Computed values

## face-centered cubic Rh
GFN1-xTB (tight binding) results
cell volume per atom: 14.2 Å³/atom
observed: volume 13.75 Å³/atom (diffraction)

## NiPd [Fd-3m]
GGA-PBEsol results
cell volume per atom: 12.7 Å³/atom